Calculated properties

Q: What does r2SCAN give for Mn₅B₆ in Cmmm, orthorhombic?
A: The modulus of rigidity (G) is 190 GPa and the Young's modulus is 451 GPa.

Task: estimate the r²SCAN+U result for SrNi₄O₈ in R3̄m, rhombohedral.
Answer: compression modulus 102 GPa

Q: What does r2SCAN give for CaH4As2O8 in P-1?
A: The modulus of rigidity (G) is 25 GPa and the Young's modulus is 64 GPa.

Q: What does PBEsol+DMFT at 600 K with a fixed double counting give for CuZrTiS₄ in Imma, orthorhombic?
A: The magnetic-ion character at the poorer band edge in DMFT, set to 0 if gapless or if a wide band determines the gap is 0.00 %.

Q: What does r²SCANh give for ScIn3S6 in I41/amd?
A: The computed band gap E_g is 1.86 eV.

Task: estimate the r2SCAN result for CaFe₅As₃ in P2₁/m, monoclinic.
Answer: largest atomic magnetic moment 3.15 Bohr magnetons, saturation magnetization 0.31 T, absolute DOS spin polarization at E_F 15 % and E(lowest non-FM order) − E(FM) -56 meV per magnetic atom

Q: What does AFQMC on the volume (with the RPA's size correction) give for Ca₃PCl₃ in Pm3̄m, cubic?
A: The auxiliary-field QMC bulk modulus B is 42.8 GPa, the V_AFQMC is 26.06 Å³/atom and the volume correction ΔV/V from AFQMC is 0.9 %.
When it is measured, the volume is 26.22 Å³/atom (diffraction).

Task: estimate the HSE06 result for Cu₂MgSiS₄ in Pmn2₁, orthorhombic.
Answer: computed minimum vertical gap between the valence and conduction bands 3.09 eV
When it is measured, the optical gap is 3.2 eV (at an unstated temperature, by diffuse reflectance).

Task: estimate the r2SCAN result for Nb2RuB2 in P4/mnc.
Answer: magnetization M 0.00 μB per atom

Q: What does r2SCAN give for Li₄SrP₃ in P4/mmm, tetragonal?
A: The E_form is -0.88 eV per atom.

Q: What does r2SCAN give for BaNiN in Pnma?
A: The modulus of rigidity (G) is 27 GPa and the Young's modulus is 70 GPa.

Q: What does r2SCAN give for CoIrO₄ in Cmmm, orthorhombic?
A: The modulus of rigidity (G) is 125 GPa and the Young's modulus is 326 GPa.

Task: estimate the r2SCAN result for a (116)-oriented Sr₂Cu₆P₅ surface in I4/mmm, tetragonal.
Answer: WF 3.78 eV

Q: What does r2SCAN give for a (112̄1)-oriented Sr₂In₇ surface in P3̄m1, trigonal?
A: The WF is 3.69 eV.

Task: estimate the diffusion Monte Carlo on cohesion (with LDA's fixed nodes) result for rock-salt BaO in Fm-3m.
Answer: cohesive energy E_coh from diffusion quantum Monte Carlo 5.01 eV per atom
In experiments on it, the cohesive energy is 241 kcal/mol (298 K).

Q: What does r²SCAN+rVV10 give for Cu₂GaBS₄ in I4̄, tetragonal?
A: The E_form is -0.58 eV per atom.

Q: What does HSEsol give for Na2AuBi2 in C2/m?
A: The magnetization M is 0.00 μB per atom.

Q: What does r2SCAN give for a (211)-oriented L21 Ni₂TaAl surface (treated as non-magnetic)?
A: The WF is 4.23 eV.

Task: estimate the r2SCAN result for Mn₃FeCo₄ in P4/mmm, tetragonal.
Answer: magnetization M 2.14 μB per atom

Task: estimate the r2SCAN result for a (201̄)-oriented B₄C surface in Cm, monoclinic (remark: may be polar).
Answer: surface energy σ 2.90 J/m^2

Q: What does r2SCAN give for Sc3Ti5N8 in R-3m?
A: The crystal density is 5.01 g/cm3, the energy relative to competing phases is 8 meV/atom, the E_coh is 6.64 eV per atom and the Fermi-level density of states is 0.36 per eV per atom.

Q: What does r2SCAN give for RbN₂ in Immm, orthorhombic?
A: The modulus of rigidity (G) is 10 GPa and the Young's modulus is 26 GPa.

Task: estimate the PBEsol result for Ca₅Sb₃ in P6₃/mcm, hexagonal.
Answer: compression modulus 40 GPa

Task: estimate the r2SCAN result for tetragonal V₂O(PO₄).
Answer: cell volume per atom 11.2 Å³/atom

Task: estimate the r2SCAN result for a (1̄13)-oriented Fe₂Co₁₃ surface in P1̄, triclinic.
Answer: WF 5.05 eV

Task: estimate the PBEsol+DMFT at 600 K with a fixed double counting, paramagnetic result for Cr₂Rh₃ in Cmcm, orthorhombic (double counting: fixed, bands: pbesol, kelvin: 600).
Answer: band gap of the paramagnetic state from DMFT 0.0 eV, ratio of the DMFT effective mass to the band mass 1.85, Sommerfeld parameter γ per f.u. in dynamical mean-field theory (DMFT) 23.9 mJ/(mol K²), maximum persistent local magnetic moment along one axis in the paramagnetic state (DMFT) 1.18 Bohr magnetons and maximum instantaneous local moment along a single axis (DMFT) 2.50 Bohr magnetons

Q: What does r²SCAN+DMFT at 600 K with a fixed double counting give for α-MoSi2 in I4/mmm?
A: The magnetic-ion character at the poorer band edge in DMFT, set to 0 if gapless or if a wide band determines the gap is 0.00 %.

Q: What does r2SCAN give for Mn₅Ga₃ in Cmmm, orthorhombic?
A: The largest atomic magnetic moment is 3.54 Bohr magnetons, the saturation magnetization is 0.00 T, the absolute DOS spin polarization at E_F is 0.00 % and the E(lowest non-FM order) − E(FM) is -62 meV per magnetic atom.

Task: estimate the r²SCAN+U result for LiNi2O4 in P4332.
Answer: compression modulus 147 GPa

Task: estimate the r2SCAN result for the (102) surface of TlSr2YCu2O7 in P4/mmm.
Answer: surface energy σ 1.06 J/m^2

Q: What does r²SCAN+U give for a (011̄5)-oriented MgNi₄O₈ surface in R3̄m, rhombohedral (remark: may be polar)?
A: The surface energy σ is 1.14 J/m^2.

Q: What does AFQMC on cohesion (with the RPA's size correction) give for CuMg₂GaS₄ in I4̄, tetragonal?
A: The atomisation energy per atom calculated with AFQMC is 3.93 eV per atom and the proportion of the cohesion energy arising from correlation effects is 35 %.